Q: What does HSE06 give for Ca3Mg3O12Te2 in Ia-3d, No. 230?
A: The scattering efficiency of the strongest Raman line above 50 cm⁻¹ in HSE06 is 77.0 10⁻⁹ per cm and steradian, the scattering efficiency of all the Raman lines above 50 cm⁻¹, longitudinal ones aside, in HSE06 is 222.3 10⁻⁹ per cm and steradian, the share of the strongest Raman line in the spectrum's area, in HSE06 is 35 % and the highest vibration at Γ, without the longitudinal shift, in HSE06 is 818 cm⁻¹.

Q: What does HSE06 give for In2O3 in Pbca?
A: The scattering efficiency of the strongest Raman line above 50 cm⁻¹ in HSE06 is 19.3 10⁻⁹ per cm and steradian, the scattering efficiency of all the Raman lines above 50 cm⁻¹, longitudinal ones aside, in HSE06 is 125.6 10⁻⁹ per cm and steradian, the share of the strongest Raman line in the spectrum's area, in HSE06 is 15 % and the highest vibration at Γ, without the longitudinal shift, in HSE06 is 627 cm⁻¹.
When In2O3 (Ia-3) is measured, the highest zone-centre phonon is 636 cm⁻¹ (at 10 K, by Raman spectroscopy, on a single crystal).